Calculated properties

r2SCAN run on Ga3AlN3P in R3m finished: E_f = -0.60 eV/atom
r2SCAN run on Li2InGaSe2Te2 in C2 finished: calculated smallest direct gap = 2.155 eV
PBE0 run on SnPtS4 in P-4m2 (remark: doubtful: it includes the strain energy of another functional's geometry) finished: energy difference ΔE with respect to the Imma ordered configuration = -12.38 meV/atom
MS-PBEl run on fcc Pt finished: average DOS within approximately ±0.2 eV of the Fermi level = 1.694 states/eV per atom, ⟨vF⟩ = 4.549 10⁵ m/s
HSE06 run on TiSnPtS6 in P3m1, on the lattice of NbSnPtS6 finished: calculated smallest direct gap = 1.344 eV
rVV10 run on CS2 in Pnma finished: lowest ω_opt(Γ) (< 0 if imaginary) = 25.16 cm^-1
PBEsol run on thortveitite-type Sc2Ge2O7, at 3 GPa finished: atomic volume = 12.2 A^3/atom
PBEsol run on TlLiZnS2 in I-4m2 finished: average electron effective mass = 0.28 m_0
MS2 run on TiPd2O6 in P-31m (remark: doubtful) finished: hole conductivity effective mass (directional harmonic mean) = 1.206 m_0
HSE06 run on Zr4Mo2C3 in P3m1, on the lattice of Ta4Mo2C3 finished: average DOS within approximately ±0.2 eV of the Fermi level = 0.797 states/eV per atom
OFR2 run on MgYNO in Pca21 finished: atomic volume = 12.7 A^3/atom
PBEsol run on Gd2CN2O2 in P-3m1, -0.75% biaxial strain in the (0001) plane finished: a = 3.725 Å, lattice parameter c = 8.210 Å, density = 6.506 g/cm3, avg. NN distance rNN = 1.809 Å, minimum distance from C to its nearest neighbors = 1.233 Å, largest C–ligand distance in the first coordination shell = 1.233 Å; vs experiment: unstrained Gd2CN2O2 (P-3m1): a = 3.781 Å (powder X-ray diffraction)